| compound | space group | theory | result | measured |
|---|---|---|---|---|
| KLiF2 | I41/amd | hybrid DFT (HSE06) | calculated smallest direct gap 8.38 eV; density 2.38 g/cm^3 | - |
| LuAgS2 | I41md | hybrid DFT (HSE06) | calculated smallest direct gap 3.21 eV | - |
| BaAs2O6 | C2/c | hybrid DFT (HSE06) | calculated smallest direct gap 5.00 eV | - |
| Cd2GaSi2As5 | C2 | hybrid DFT (HSE06) | calculated smallest direct gap 1.28 eV | - |
| NiPtS2 | Pmmm | hybrid DFT (HSE06) | calculated smallest direct gap 1.14 eV | - |
| HfTi3O8 | P-4m2 | hybrid DFT (HSE06) | calculated smallest direct gap 3.79 eV; density 5.20 g/cm^3; energy relative to competing phases 24 meV per atom | - |
| Li2MgSi | P-43m | hybrid DFT (HSE06) | calculated smallest direct gap 0.60 eV; density 1.73 g/cm^3; energy relative to competing phases -23 meV per atom | - |
| Cs2CdSn | Cmcm | hybrid DFT (HSE06) | calculated smallest direct gap 0.63 eV | - |
| Cs3NiO3 | Amm2 | PBE0 | calculated smallest direct gap 3.53 eV; density 4.73 g/cm^3 | - |
| TaI3Br2 | P-1 | hybrid DFT (HSE06) | calculated smallest direct gap 2.06 eV | - |
| Ba2FeSbO6 | P3m1 | DFT (r2SCAN) | calculated smallest direct gap 1.66 eV | - |
| LiBi2O2Br3 | I4/mmm | r2SCANh | calculated smallest direct gap 2.62 eV; density 6.70 g/cm^3 | - |
| MnSn3S4 | Pmn2_1 | DFT (r2SCAN) | calculated smallest direct gap 1.00 eV | - |
| CeWO3N | Cc | r2SCAN+rVV10 | calculated smallest direct gap 0.70 eV | - |
| Rb2WO4 | C2/m | hybrid DFT (HSE06) | calculated smallest direct gap 6.22 eV; density 4.72 g/cm^3; energy relative to competing phases -154 meV per atom | - |
| Ag2TaNbO6 | R3 | r2SCANh | calculated smallest direct gap 3.28 eV; density 8.02 g/cm^3; energy relative to competing phases 8 meV per atom | - |
| BaNiF4 | Cmc2_1 | hybrid DFT (HSE06) | calculated smallest direct gap 6.23 eV; density 5.06 g/cm^3 | - |
| YMgInCl6 | P312 | r2SCANh | calculated smallest direct gap 4.49 eV; density 2.68 g/cm^3; energy relative to competing phases 72 meV per atom | - |
| Sr2TiO4 | P2_1/c | r2SCANh | calculated smallest direct gap 5.78 eV; calculated band-gap energy (incl. SOC) 5.74 eV; density 4.42 g/cm^3; energy relative to competing phases 38 meV per atom | Sr2TiO4 (I4/mmm): band gap = 3.5 eV (powder, UV-Vis against BaSO4), density = 4.7 g/cm³ |
| LiBi2SbO6 | P2/c | hybrid DFT (HSE06) | calculated smallest direct gap 4.37 eV; density 6.97 g/cm^3; energy relative to competing phases 77 meV per atom | - |
| BaSrBiS4 | P2_1 | r2SCAN+rVV10 | calculated smallest direct gap 1.54 eV | - |
| La4N2Se3 | C2/c | hybrid DFT (HSE06) | calculated smallest direct gap 2.43 eV | - |
| Cr2SbAsO6 | P-3 | hybrid DFT (HSE06) | calculated smallest direct gap 4.11 eV | - |
| Li2PtF6 | P4_2/mnm | hybrid DFT (HSE06) | calculated smallest direct gap 4.86 eV | - |